Computed values

cubic barium stannate (Pm-3m, cubic) was studied in DFT-PBEsol, where its V/N equals 14.0 A^3/atom. In the lab, it shows a volume of 13.87 Å³/atom (diffraction).

Within DFT-PBEsol, hexagonal titanium carbide (P63mc, hexagonal) is found to have a V/N of 11.5 A^3/atom. In the lab, TiC (Fm-3m) shows a volume of 10.13 Å³/atom (diffraction).